{"formula": "Li₆CSe", "sg": "R3̄m, no. 166", "xc": "PBEsol", "computed E_gap [eV]": 0.32}
{"formula": "SnSi₅C₆", "sg": "Pm, no. 6", "xc": "HSE06", "computed E_gap [eV]": 1.76}
{"formula": "hafnium silicate", "sg": "F4̄3m, no. 216", "xc": "HSE06", "computed E_gap [eV]": 6.32, "experimental value": "HfSiO4 (amorphous): band gap = 6.0 eV"}
{"formula": "cristobalite-type BPO4", "sg": "I-4", "xc": "PBE", "computed E_gap [eV]": 7.26}
{"formula": "Sr₃BaSi₄N₈", "sg": "Cm, no. 8", "case": "(001) in-plane biaxial strain of +1.5%", "xc": "PBEsol", "computed E_gap [eV]": 2.57}
{"formula": "dimanganese arsenide", "sg": "P4/nmm, no. 129", "case": "FM state", "xc": "PBE+rVV10L", "computed E_gap [eV]": 0.00}
{"formula": "HfPbTe2Se2", "case": "sheet, on the lattice of HfSnTe2Se2", "xc": "revPBE", "computed E_gap [eV]": 0.00}
{"formula": "W3Mo2C5", "sg": "Cm", "case": "-0.75% biaxial strain in the (100) plane", "xc": "PBEsol", "computed E_gap [eV]": 0.00}
{"formula": "Bi₃Eu", "sg": "P4/mmm, no. 123", "case": "(001) in-plane biaxial strain of +1.5%", "xc": "WC", "computed E_gap [eV]": 0.00}
{"formula": "lead iodide", "case": "nanosheet", "xc": "PBE0@PBE", "computed E_gap [eV]": 3.93}
{"formula": "NiC₃N₄", "sg": "I4̄2m, no. 121", "case": "at p = 4 GPa", "xc": "rev-vdW-DF2", "computed E_gap [eV]": 0.00}
{"formula": "w-boron nitride", "case": "(0001) in-plane biaxial strain of -2.25%", "xc": "B3PW91", "computed E_gap [eV]": 6.82, "experimental value": "unstrained BN (hexagonal layered, P63/mmc): band gap = 6.08 eV (two-photon excitation spectroscopy)"}